r²SCAN predicts that ordered Ga0.5Al0.5P (space group P-4m2) has an average volume per atom of 20.4 Å³/atom.
r²SCAN predicts that TiW3 (space group Immm) has a theoretical bandgap of 0.00 eV.
r²SCAN gives MgBe2Se3 (space group Cc) a net magnetization of 0.00 μB/atom.
r2SCAN+U predicts that AgNi3O2F6 (space group P2/m) has a bulk modulus B of 83 GPa.
r²SCAN predicts that LuNiO3 (lutetium nickelate) (space group Pnma) has an enthalpy of formation of -2.50 eV atom⁻¹.
In the lab, LaCu3Cr4O12 (Im-3) shows an ordered moment of 1.6 μB (for Cr, 5 K, neutron powder diffraction). r2SCAN+U gives LaCu3Cr4O12 (space group Im-3) a maximum magnetic moment on an individual atom of 2.22 μ_B, a spontaneous magnetization of 0.00 T and a min(E_non-FM) − E_FM of -96 meV per magnetic atom.
r²SCAN predicts that half-Heusler ScNiBi (space group F-43m) has a mass density of 8.67 g/cc, an energy above the lowest-energy combination of other phases of -136 meV per atom and a cohesive energy per atom of 4.36 eV atom⁻¹.
HSE06 gives 1T-zirconium(IV) sulfide (space group P-3m1) a theoretical direct band gap of 2.59 eV.
r2SCAN+rVV10 gives the (211) surface of Ga2GeSe (space group I-42d) a γ_surf of 0.81 J/m².
diffusion Monte Carlo on cohesion (with LDA's fixed nodes, against r2SCAN+rVV10) predicts that β-tellurium(I) iodide has a DMC correction to E_coh of -0.23 eV atom⁻¹.
r²SCAN predicts that Mg2Cd2TeSe3 (space group C2) (temperature: 300) has a lattice thermal conductivity along [001] at 300 K obtained by solving the BTE with r2SCAN force constants of 4.83 W/(m K).
HSE06 gives Ga2GeO5 (space group P21/c) a theoretical bandgap of 4.52 eV.